DFT results

With r2SCAN, we obtain for MgPdGa [P-6m2] (remark: without LO-TO splitting) a highest zone-center phonon of 240 cm-1.
Calculations on intermetallic Hf₃Sn [P6₃/mmc] with r2SCAN (remark: without LO-TO splitting) yield a highest zone-center phonon of 162 cm-1.
Calculations on CaZrP₂O₈ [P3̄m1] with HSE06 (remark: without LO-TO splitting) yield a highest zone-center phonon of 1238 cm-1.
With HSE06, we obtain for YInCO [P6₃mc] (remark: without LO-TO splitting) a highest zone-center phonon of 587 cm-1.
Calculations on MgAu₂SiSe₄ [I4̄2m] with PET-OMAD-S (machine-learned potential) (remark: without LO-TO splitting) yield a highest zone-center phonon of 380 cm-1.
With HSE12s, we obtain for intermetallic Nb₂W₅ [R3̄m] (remark: doubtful: differences from other cells or methods may come from unequal k-meshes, smearings or other settings; without LO-TO splitting) a highest zone-center phonon of 254 cm-1.
Calculations on LaTaO4 [I41/a] with r2SCAN (remark: without LO-TO splitting) yield a highest zone-center phonon of 827 cm-1. In experiments on LaTaO4 (P21/c), the highest zone-centre phonon is 832 cm⁻¹ (polycrystal, 97.5% dense, infrared reflectivity fit).
With PET-OMAD-S (machine-learned potential), we obtain for LiSbS [C2/m] (under 3 GPa pressure) (remark: without LO-TO splitting) a highest zone-center phonon of 474 cm-1.
With PBEsol, we obtain for InAl4AsSb4 [R3m] (remark: without LO-TO splitting) a highest zone-center phonon of 348 cm-1.
Calculations on intermetallic Li₅Pd [P6̄2m] with HSE06 (remark: without LO-TO splitting) yield a highest zone-center phonon of 419 cm-1.
With r2SCAN, we obtain for rutile iridium(IV) oxide (remark: without LO-TO splitting) a highest zone-center phonon of 755 cm-1. When it is measured, the highest zone-centre phonon is 752 cm⁻¹ (rutile, Raman scattering).
With rev-vdW-DF2, we obtain for NaSnAs (sodium tin arsenide) [P6₃mc] (remark: without LO-TO splitting) a highest zone-center phonon of 216 cm-1.
Calculations on GeS2 [I41/amd] with MACE-MPA-0 (machine-learned potential) (remark: without LO-TO splitting) yield a highest zone-center phonon of 389 cm-1.
Calculations on YAlO₃ (yttrium monoaluminate) [R3̄c] (+1.2% (0001) biaxial strain) with r2SCAN (remark: without LO-TO splitting) yield a highest zone-center phonon of 760 cm-1.
Calculations on Cd₂Pb₂ZnSe₅ (cadmium lead zinc selenide) [R3m] with r2SCAN (remark: without LO-TO splitting) yield a highest zone-center phonon of 205 cm-1.
With PBEsol, we obtain for La₂Co₄Bi₃As (lanthanum cobalt bismuth arsenide) [Amm2] (remark: without LO-TO splitting) a highest zone-center phonon of 288 cm-1.
With HSE06, we obtain for LiK2BiF6 [R-3] (remark: without LO-TO splitting) a highest zone-center phonon of 463 cm-1.
Calculations on TiMo₃Si₂C₆ [P3m1] (uniaxial strain ε = -0.75% along [0001]) with MACE-MPA-0 (machine-learned potential) (remark: without LO-TO splitting) yield a highest zone-center phonon of 655 cm-1.
With r2SCAN, we obtain for intermetallic Ag₇Sn [Fm3̄m] (+0.5% (111) biaxial strain) (remark: without LO-TO splitting) a highest zone-center phonon of 161 cm-1.
Calculations on Ni2B [I4/mcm] (+2.4% uniaxial strain along [001]) with r2SCAN (remark: without LO-TO splitting) yield a highest zone-center phonon of 494 cm-1.
Calculations on Y₄AsBiSb₂ [Cmmm] ((001)-plane biaxial strain: -3.6%, cell clamped out of plane) with MACE-MPA-0 (machine-learned potential) (remark: without LO-TO splitting) yield a highest zone-center phonon of 216 cm-1.
With r2SCAN+D3(BJ), we obtain for K₄H₃F [I4/mmm] (under 6 GPa pressure) (remark: without LO-TO splitting) a highest zone-center phonon of 845 cm-1.
With PBEsol, we obtain for CuPtAl2 [Cmmm] (remark: doubtful: it relaxed to a cell whose proportions differ from the given one's by over 8%; without LO-TO splitting) a highest zone-center phonon of 320 cm-1.
Calculations on intermetallic LiHfPdGa [F4̄3m] with PET-OMAD-S+D3(BJ) (machine-learned potential) (remark: without LO-TO splitting) yield a highest zone-center phonon of 410 cm-1.